Simulation summary

In experiments on Co (P63/mmc), the volume is 11.08 Å³/atom (diffraction).
Q: What does DFT (PBEsol) give for hcp Co in P63/mmc?
A: The volume is 10.3 Å³/atom.

Q: What does PET-MAD-S 1.6 (machine-learned potential) give for hexagonal ZrO in P-62m (+1.5% biaxial strain in the (0001) plane)?
A: The energy relative to the unstrained cell is 6.387 meV/atom and the mean in-plane stress, positive in tension is 5.183 GPa.

Q: What does LAK give for Co2Ni2AgAl5 in P2/m (at p = 6 GPa)?
A: The density of states within about 0.2 eV of the Fermi level is 0.436 states/eV per atom.

Task: estimate the DFT (PBEsol) result for Bi2Sn3As6 in R3m.
Answer: volume 24.6 Å³/atom